Simulation summary

We ran r²SCAN+rVV10 on a sheet of GeBi2Te4 (R-3m) (2 layers) and found that its ionisation energy is 5.01 eV.
When L1₁-ordered PtCu(10-10) (3.9 Å film) is calculated with vdW-DF-C09, the WF is 5.46 eV.
When the (11-20) surface of CdZn2S2Se (P3m1) (7.9 Å film) is calculated with vdW-DF, the ionisation energy is 6.01 eV.
We ran BLYP on rock-salt CaSe(001) (11.9 Å film) and found that its ionisation energy is 4.60 eV.
When HInO2 (Pmn21) is measured, the optical gap is 3.7 eV (at an unstated temperature, by diffuse reflectance, on a powder). We ran DFT-r2SCAN on the (100) surface of HInO2 (Pmn21) (10.0 Å film) and found that its calculated bandgap energy is 2.17 eV.
When ordered Sn$_{0.5}$Si$_{0.5}$O$_{2}$(110) (C222$_{1}$) (15.3 Å film) is calculated with RPBE (remark: doubtful: it includes the strain energy of another functional's geometry), the surface energy σ is 0.59 J m⁻².
We ran DFT-r2SCAN on Sn$_{Ge}$ (q = 0) in ordered Sn$_{0.25}$Ge$_{0.125}$Si$_{0.625}$ (R3m) (32-atom cell, from the pure elements) (remark: doubtful: it includes the strain energy of another functional's geometry) and found that its formation energy is 0.36 eV.
We ran HSE06@PBE on CaZn$_{3}$O$_{4}$(010) (Amm2) (11.8 Å film) (remark: doubtful: the cells may differ in a second way, such as a distortion that only some of them made, so their differences needn't come from the stated change) and found that its calculated direct band gap is 3.070 eV.
We ran PBE+D3(BJ) on HfZrS2Se2 (P3m1) and found that its unit-cell parameter a is 3.672 Å and its cell length c is 11.81 Å.
When ordered Hf$_{0.5}$Ti$_{0.5}$O$_{2}$(100) (Pmn2$_{1}$) (7.8 Å film) is calculated with DFT-PBEsol, the surface energy σ is 0.54 J m⁻².
When Cs$_{5}$KZnSe$_{4}$ (Cc) is calculated with DFT-PBE, the average distance between K and its 9 nearest neighbours is 3.755 Å and the average distance between Cs and its 9 nearest neighbours is 3.868 Å.
We ran DFT-PBE on a (11-20) film of AlBAs2 (about 9 Å thick ({110} on the underlying cubic axes), with Sb for the outermost As) and found that its ionisation energy is 4.73 eV.